Calculated properties

Sc4BiSb3Te4 (I4mm), on the lattice of Sc4BiSb3Se4 by r2SCAN+SOC => theoretical VBM–CBM gap 0.00 eV
Ba4Tl3InSb4 (barium thallium indium antimonide) (Cm) by GGA-PBEsol => theoretical VBM–CBM gap 0.62 eV
Zr2TiCu intermetallic (P4/mmm) by GGA-PBEsol => theoretical VBM–CBM gap 0.00 eV
NbAl (Fd-3m) by vdW-DF2 => theoretical VBM–CBM gap 0.00 eV
YScCTe (P-6m2) by HISS => theoretical VBM–CBM gap 0.00 eV
LiAgIn2Se2S2 (C2) by HSE12s => theoretical VBM–CBM gap 2.17 eV
Mg2SnSiN4 (I-42m) by DFT-LDA => theoretical VBM–CBM gap 1.35 eV
Ca8CoPt intermetallic (Fm-3m) by DFT-LDA => theoretical VBM–CBM gap 0.00 eV
Cu2ZrP2 (copper zirconium phosphide) (P-3m1), under uniaxial strain of +3% in the [0001] direction by HSE => theoretical VBM–CBM gap 0.00 eV
half-Heusler TiPtGe (F-43m) by HSE => theoretical VBM–CBM gap 1.64 eV
W3Ir5 (Amm2), on the lattice of V3Ir5 by DFT-LDA => theoretical VBM–CBM gap 0.00 eV
BVO4 (I41/amd) by PBEsol+DMFT => theoretical VBM–CBM gap 1.92 eV
W2TiSi2C5 (R3m), +3% uniaxial deformation along [0001], cell otherwise fixed by optB86b-vdW => theoretical VBM–CBM gap 0.00 eV
Co3Si (cobalt silicide) (P6_3/mmc), biaxial ε∥ = +3%, (10-10) plane by HISS => theoretical VBM–CBM gap 0.00 eV [experiment: unstrained Co3Si (phase not stated): band gap = 0 eV (metallic, no gap)]
PdPt3Zn4 intermetallic (P4/mmm), constrained to the PdAu3Zn4 lattice by HISS => theoretical VBM–CBM gap 0.00 eV
Tl2Ga2S3Te (P3m1), P = 2 GPa by evGW0@r2SCAN => theoretical VBM–CBM gap 0.68 eV
NbRuB (niobium ruthenium boride) (P-62m) by WC => theoretical VBM–CBM gap 0.00 eV [experiment: NbRuB (Pmma): band gap = 0 eV (a metal, no gap)]
Cs2SnCl5I (I4mm) by AM05 => theoretical VBM–CBM gap 1.47 eV
Zn8SeTe7 (P3m1), -3% biaxial strain parallel to (10-10), zero out-of-plane strain by HSE => theoretical VBM–CBM gap 1.65 eV
PbP (lead phosphide) (P-3m1) by DFT-LDA => theoretical VBM–CBM gap 0.00 eV
MgTaCo2 (P4/mmm), +0.8% biaxial strain in the (001) plane by HISS => theoretical VBM–CBM gap 0.00 eV
NaIn2Cl3 (sodium indium chloride) (Immm) by GGA-PBEsol => theoretical VBM–CBM gap 1.45 eV
LiThNSe (R-3m) by r²SCAN => theoretical VBM–CBM gap 2.06 eV
Ga2B4As3Sb3 (P3m1) by HSE => theoretical VBM–CBM gap 0.84 eV